DFT results

* cubic antiperovskite Mn₃InN: r2SCAN+rVV10 cell volume per atom 14 Å³ per atom
* Fe₃GaSi₂ [No. 191]: r²SCAN cell volume per atom 14 Å³ per atom
* TaPd₂Cu [No. 59]: r²SCAN cell volume per atom 15 Å³ per atom
* ordered Sr₀.₅Ca₀.₅O₂ [No. 5]: r²SCAN cell volume per atom 14 Å³ per atom
* Co₆Al₁₉ [No. 12]: r²SCAN cell volume per atom 14 Å³ per atom
* zinc phosphorus trisulfide [No. 12]: r2SCAN+rVV10 cell volume per atom 20 Å³ per atom
* La24ScTi7O48 [Cm]: HSE cell volume per atom 16 Å³ per atom
* TmCuPb [P63mc]: r²SCAN cell volume per atom 22 Å³ per atom
* Rb₂KInCl₆ [No. 225]: r2SCAN+rVV10 cell volume per atom 31 Å³ per atom
* Y₂AlSe [No. 63]: r²SCAN cell volume per atom 25 Å³ per atom
* ordered Mg₀.₇₅Hg₀.₂₅Te [No. 121]: r2SCAN+rVV10 cell volume per atom 34 Å³ per atom
* A15 Nb3Sn [Pm-3n]: r2SCAN+rVV10 cell volume per atom 18 Å³ per atom [measured: volume = 18.49 Å³/atom (diffraction)]
* Al32Ge15CS16 [P-4]: r2SCANh cell volume per atom 21 Å³ per atom
* Mo54N [P-4m2], no spin: r²SCAN cell volume per atom 16 Å³ per atom
* LaCoGeN [P4/nmm]: r²SCAN cell volume per atom 18 Å³ per atom
* Ag₂ZrTe₃ [No. 12]: r2SCAN+rVV10 cell volume per atom 28 Å³ per atom
* Sc5Ga2Sb2 [Cmce]: r²SCAN cell volume per atom 22 Å³ per atom
* Ag₃MgF₆ [No. 14]: HSE cell volume per atom 14 Å³ per atom
* Hf₂TcIn [No. 225]: r2SCAN+rVV10 cell volume per atom 19 Å³ per atom
* Ca₂ZrSi₄O₁₂ [No. 11]: r²SCAN cell volume per atom 13 Å³ per atom
* PaB₁₂ [No. 225]: r²SCAN cell volume per atom 8 Å³ per atom
* barium dititanate [No. 62]: HSE cell volume per atom 14 Å³ per atom [measured: BaTi2O5 (C2): volume = 12.70 Å³/atom (293 K, diffraction)]
* InSb₂S₄I [No. 12]: r2SCAN+rVV10 cell volume per atom 25 Å³ per atom
* klockmannite copper(II) selenide: r²SCAN cell volume per atom 20 Å³ per atom [measured: volume = 19.31 Å³/atom (diffraction)]